{"formula": "La2Ir3CuGa4", "sg": "P-4m2", "case": "+2% biaxial strain in the (110) plane", "xc": "HSE06", "volume per atom [A^3/atom]": 19}
{"formula": "Fe3CoMn2", "sg": "C2/m", "case": "+1.6% biaxial strain in the (001) plane", "xc": "MEAM (force field)", "volume per atom [A^3/atom]": 12}
{"formula": "Mg2Hg4Se4TeS", "sg": "Cm", "xc": "PET-OMat-S (machine-learned potential)", "volume per atom [A^3/atom]": 30}
{"formula": "Ca4H6BrCl", "sg": "C2/m", "case": "+1.5% uniaxial strain along [010]", "xc": "r2SCAN", "volume per atom [A^3/atom]": 15}
{"formula": "SrO2", "sg": "I4/mmm", "case": "at 9 GPa", "xc": "PET-OMAD-S (machine-learned potential)", "volume per atom [A^3/atom]": 13, "expt.": "SrO2 (I4/mmm) at ambient pressure: volume 13.76 Å³/atom (diffraction)"}
{"formula": "Co3PdNi4", "sg": "C2/m", "case": "at 5 GPa", "xc": "PBEsol", "volume per atom [A^3/atom]": 11}
{"formula": "TiRhCoTl", "sg": "F-43m", "xc": "PBEsol", "volume per atom [A^3/atom]": 15}
{"formula": "V2FeC2", "sg": "Cmc21", "xc": "SevenNet-l3i5 (machine-learned potential)", "volume per atom [A^3/atom]": 9}
{"formula": "GaAs5", "sg": "Cc", "xc": "rev-vdW-DF2", "volume per atom [A^3/atom]": 24}
{"formula": "Nb5CN4", "sg": "R-3m", "case": "at 20 GPa", "xc": "vdW-DF3-opt2", "volume per atom [A^3/atom]": 10}
{"formula": "Cu2CdSiSe2Te2", "sg": "Fmm2", "case": "-0.75% biaxial strain in the (100) plane", "xc": "r2SCAN", "volume per atom [A^3/atom]": 25}
{"formula": "B2PSb", "sg": "I-42d", "xc": "HSE06", "volume per atom [A^3/atom]": 14}
{"formula": "Sr2Pt4Si3", "sg": "I-4m2", "case": "-3% biaxial strain in the (100) plane", "xc": "MACE-MPA-0 (machine-learned potential)", "volume per atom [A^3/atom]": 19}
{"formula": "eta-AuSn4", "sg": "Ccce", "xc": "PET-MAD-S 1.6 (machine-learned potential)", "volume per atom [A^3/atom]": 26, "expt.": "AuSn4 (Aea2): volume 24.84 Å³/atom (diffraction)"}
{"formula": "ICl3", "sg": "P-1", "xc": "r2SCAN+D3(BJ)", "volume per atom [A^3/atom]": 30, "expt.": "volume 30.47 Å³/atom (diffraction)"}
{"formula": "SnSi7C2Ge6", "sg": "R3m", "case": "-1.6% biaxial strain in the (0001) plane", "xc": "PET-OMat-S (machine-learned potential)", "volume per atom [A^3/atom]": 19}
{"formula": "TiCo5", "sg": "F-43m", "xc": "PET-OMat-S (machine-learned potential)", "volume per atom [A^3/atom]": 12}
{"formula": "full-Heusler FeCo2Ga", "case": "at 4.5 GPa", "xc": "PBEsol", "volume per atom [A^3/atom]": 11, "expt.": "FeCo2Ga (Fm-3m) at ambient pressure: volume 11.80 Å³/atom (diffraction)"}
{"formula": "TaSe5", "sg": "Cmcm", "case": "at 3 GPa", "xc": "HSE06+D3(BJ)", "volume per atom [A^3/atom]": 22}
{"formula": "Sr4RhAg3", "sg": "R-3m", "xc": "PET-OMat-S (machine-learned potential)", "volume per atom [A^3/atom]": 29}
{"formula": "Bi2SbTe4", "sg": "Imma", "xc": "LDA", "volume per atom [A^3/atom]": 34}
{"formula": "Zr2TiWN4", "sg": "C2/m", "xc": "PET-OMat-S (machine-learned potential)", "volume per atom [A^3/atom]": 11}
{"formula": "FeCo4Al5", "sg": "P4/mmm", "xc": "PET-OMat-S (machine-learned potential)", "volume per atom [A^3/atom]": 12}
{"formula": "V4CuAgGa2", "sg": "Pm", "xc": "r2SCAN", "volume per atom [A^3/atom]": 14}
{"formula": "Zr2Hf2S7Se", "sg": "Cm", "case": "at 8 GPa", "xc": "SG4", "volume per atom [A^3/atom]": 20}
{"formula": "TaRhPtZn", "sg": "I-4m2", "xc": "r2SCAN", "volume per atom [A^3/atom]": 15}
{"formula": "Ga5Al2As5Sb2", "sg": "R3m", "xc": "r2SCAN", "volume per atom [A^3/atom]": 25}
{"formula": "Sc6RuSe2", "sg": "P-62m", "case": "at 6 GPa", "xc": "PET-OMat-S (machine-learned potential)", "volume per atom [A^3/atom]": 19}
{"formula": "MnAu4CuGa2", "sg": "P4/mmm", "xc": "LDA", "remark": "not the ground state", "volume per atom [A^3/atom]": 15}
{"formula": "Li2LaYS4", "sg": "I-4m2", "xc": "PET-MAD-S 1.6 (machine-learned potential)", "volume per atom [A^3/atom]": 22}
{"formula": "Ba2ZrGeO6", "sg": "P4/mmm", "case": "P4/mmm order with 33% unlike pairs", "xc": "r2SCAN", "volume per atom [A^3/atom]": 14}
{"formula": "HfZr3P4", "sg": "P-3m1", "case": "P-3m1 order with 20% unlike pairs", "xc": "PBEsol", "volume per atom [A^3/atom]": 18}